According to DFT-r2SCAN, LaPd2Ge2 in I4/mmm (under +2.25% shear between [100] and [001]) has an average distance from each atom to its closest neighbor of 2.676 Å, a smallest first-neighbour distance of lanthanum of 3.296 Å and a d_max from La to its first coordination shell of 3.402 Å.
According to DFT (LDA), Li2TaNbO6 in C2/m has a crystallographic density D_x of 5.587 g cm⁻³, an average distance from each atom to its closest neighbor of 1.968 Å, a lattice parameter along the a axis of 4.991 Å, a lattice constant b of 9.523 Å, a c lattice constant of 9.863 Å and a β (conventional cell) of 103.3 °.
At the MACE-MPA-0+D3(BJ) (machine-learned potential) level, Mg3ZnO4 in R3m shows an enthalpy of formation of -2.5 eV atom⁻¹.
At the RPBE level, Y2PtPdBi2 in R3m shows an enthalpy of formation of -1.0 eV atom⁻¹.
At the DFT-PBEsol level, bismuth dioxide in P4_2/mnm (starting from the Imma phase) shows a volume of 15 Å^3/atom. Experiment gives BiO2 (P21/m) a volume of 23.80 Å³/atom (298 K, diffraction).
According to DFT-PBE, Pb2ZrHfO6 in R3m (-0.8% uniaxial strain along [0001]) has a volume of 15 Å^3/atom.
According to MS2, ScPt in Pm-3m (at the lattice parameters of ScAg) (remark: doubtful) has an electronic density of states near the Fermi level (within about 0.2 eV) of 0.540 states/eV per atom and a mean carrier speed at the Fermi energy of 8.262 10⁵ m/s.
At the AM05 level, KLaNBr in R3m (-0.8% isotropic strain within the (11-20) plane) shows a strain energy per atom of 0.752 meV/atom and an average in-plane stress (tensile positive) of -0.615 GPa.